Simulation summary

compound	space group	system	measured	functional	remark	result
SnS₂	-	atomically thin sheet	-	HSEsol	-	calculated smallest direct gap 2.688 eV
ordered In₀.₅GaAl₀.₅O₃	R3, No. 146	-	-	revPBE+D3(BJ)	-	me* 0.26 m₀
MgCu2SiO4	P-3m1	at 6 GPa	-	DFT (r2SCAN)	doubtful	density of states N(E) averaged over approximately EF ± 0.2 eV 0.284 states/eV per atom
AgCu₇O₄	R3̄m, No. 166	-1.5% [11̄00] uniaxial strain	-	PET-OMat-S+D3(BJ) (machine-learned potential)	-	E_strained − E_unstrained 0.050 meV per atom; tension-positive uniaxial stress -0.111 GPa
hexagonal diamond Si	P63/mmc	-	Si (diamond, Fd-3m): bulk modulus = 98 GPa	DFT (LDA)	-	bulk modulus K 97 GPa
Mg₃CrO₅	P4/nmm, No. 129	-	-	PBE+U	-	net spin moment 0.22 μB per atom
Ta2O5	Cmmm	started as Cmmm	Ta2O5 (Pmmm): volume = 12.73 Å³/atom (diffraction)	DFT (PBE)	-	cell volume per atom 13.8 A^3/atom
In₇P₂As₅	R3m, No. 160	-	-	DFT (PBE)	-	calculated energy band gap 0.00 eV
ordered InAs₀.₅Sb₀.₅	P4̄m2, No. 115	-	-	DFT (PBE)	-	a-axis lattice constant 4.537 Å; c 6.413 Å; ρ 5.362 g cm⁻³; mean nearest-neighbour distance 2.749 Å; shortest bond length from As to its first coordination sphere 2.719 Å; d_max from As to its first coordination shell 2.719 Å
rock-salt PbSe	-	+1.6% equibiaxial strain in (110)	-	DFT (LDA)	-	E_strained − E_unstrained 4.308 meV per atom; avg. in-plane stress (+ = tension) 1.626 GPa
LaAl₂Ge₂	P3̄m1, No. 164	-	-	TPSS	-	formation enthalpy -0.47 eV/atom
TiPtSi2	Pmmm	-	-	DFT (PBEsol)	-	ρ 8.903 g cm⁻³; mean nearest-neighbour distance 2.584 Å; a-axis lattice constant 3.489 Å; length of lattice vector b 3.813 Å; c 4.194 Å; ⟨d⟩ from the Pt site to its 12 NNs 2.715 Å